{"formula": "CoSc3O6", "sg": "R3, #146", "xc": "r²SCAN+rVV10", "ΔHf [eV atom⁻¹]": -3.2}
{"formula": "SrP5", "sg": "P21/m, #11", "xc": "r²SCAN", "calculated band gap [eV]": 0.0}
{"formula": "Ca2MgN", "sg": "R-3m, #166", "xc": "r²SCAN+rVV10", "magnetization M [μB/atom]": 0.0}
{"formula": "Ce3Nd2O9", "sg": "I-4m2, #119", "xc": "r²SCAN", "cell volume per atom [Å3/atom]": 15}
{"formula": "wurtzite-derived beta-CuGaO2", "xc": "r²SCAN", "ΔHf [eV atom⁻¹]": -1.3}
{"formula": "TiP2S6", "sg": "Fdd2, #43", "xc": "a learned potential, at 300 K with vibrations, on a structure that the potential relaxed and DFT didn't", "mean atomic volume at T = 300 K from a machine-learned force field with lattice vibrations [Å3/atom]": 24.44, "experimental value": "volume = 24.13 Å³/atom (diffraction)"}
{"formula": "KHfF5", "sg": "C2/c, #15", "xc": "r²SCAN", "static relative permittivity": 6}
{"formula": "CdI2-type SnSe2", "xc": "r²SCAN+rVV10", "conduction-band density of states effective mass [mₑ]": 1.26, "lightest principal electron mass [mₑ]": 0.31, "electron effective mass in the heaviest direction [mₑ]": 0.49, "vertical energy gap from the conduction band edge to the next band up [eV]": 3.75, "hole DOS mass [mₑ]": 4.92, "mh* along the lightest direction [mₑ]": 0.64, "experimental value": "electron mass = 0.4 m_e (trigonal)"}
{"formula": "CsSi4(SeH)3Se7", "sg": "P1", "xc": "r²SCAN+rVV10", "largest Brillouin scattering figure of merit n⁷p²/ρv [10⁻⁹ m² s/kg]": 1648.9, "dn_avg/dP [10⁻³ per GPa]": 117.46, "highest photoelastic stress coefficient [per TPa]": 51.51, "maximum M2 (longitudinal acoustic mode) [10⁻¹⁵ s³/kg]": 252.4}
{"formula": "Rb3TaO4", "sg": "I-42m, #121", "xc": "r²SCAN", "ρ [g cm⁻³]": 4.55, "decomposition energy ΔEd (compound minus competing phases) [meV/atom]": 40}
{"formula": "Cs2TeO3", "sg": "P-3", "xc": "DD-r²SCANH with spin-orbit coupling", "smallest vertical gap relative to the band gap Eg, both from DD-r2SCANH [eV]": 0.13}
{"formula": "Yb2Pd3Ge5", "sg": "Ibam, #72", "xc": "r²SCAN", "ΔHf [eV atom⁻¹]": -0.7}